Calculated properties

1. hexagonal GeMn$_3$ [P6$_3$/mmc, #194]: PBEsol magnetic moment per atom 1.10 μ_B/atom; vs experimental value: GeMn3 (D0_22, I4/mmm): saturation moment per atom 0.23 μB (298 K, composition Mn3.4Ge)
2. tetragonal AlBiO$_6$Ti$_2$ [I4mm, #107]: WC magnetic moment per atom 0.17 μ_B/atom
3. RhCo7 [Fm-3m], +1.5% biaxial strain in the (001) plane: SOGGA magnetic moment per atom 1.57 μ_B/atom
4. monoclinic CoFePd$_4$ [P2$_1$/m, #11]: r2SCAN magnetic moment per atom 1.07 μ_B/atom
5. TaCo [Pm-3m], -3% biaxial strain in the (001) plane, other dimensions held: LDA (remark: not the ground state) magnetic moment per atom 0.00 μ_B/atom
6. Rb3ErV2O8 [P-3m1], on the lattice of K3ErV2O8: r²SCAN+SOC magnetic moment per atom 0.21 μ_B/atom
7. tetragonal In$_3$Mn$_2$ [P4/m, #83], cell parameters taken from Ti$_2$In$_3$: r2SCAN magnetic moment per atom 1.57 μ_B/atom
8. monoclinic Co$_3$Mo$_4$Rh$_8$Ru [Cm, #8]: PBEsol magnetic moment per atom 0.09 μ_B/atom
9. CsVCl3 [P63/mmc], +1.5% biaxial strain in the (0001) plane, other dimensions held: N12 (remark: doubtful: the run may have ended in a false, metastable or unconverged electronic or spin state) magnetic moment per atom 0.45 μ_B/atom
10. hexagonal Co$_3$FeNi$_3$ [P6$_3$/m, #176], -1.2% (0001) biaxial strain: HSE06 magnetic moment per atom 1.47 μ_B/atom
11. IrAuF6 [R-3]: LDA magnetic moment per atom 0.11 μ_B/atom
12. Fe7Ni2 [P-3m1], +1.2% biaxial strain in the (0001) plane: BEEF-vdW magnetic moment per atom 2.17 μ_B/atom
13. monoclinic IrO$_6$Sr$_2$Zr [C2/m, #12]: PBEsol magnetic moment per atom 0.06 μ_B/atom
14. Mg2MnN3 [P-1], -3% uniaxial strain along [001]: HSE06 magnetic moment per atom 0.00 μ_B/atom
15. UCu2P2O10 [C2/m], +3% biaxial strain in the (010) plane: PBEsol+U+D3(BJ) magnetic moment per atom 0.00 μ_B/atom
16. perovskite strontium ferrate(IV), +2% equibiaxial strain in (111), other strain components zero: PBEsol magnetic moment per atom 0.69 μ_B/atom; vs experimental value: unstrained SrFeO3 (Pm-3m): saturation moment per atom 0.7 μB (in a saturating field, 4 K, pulsed-field magnetization along [111])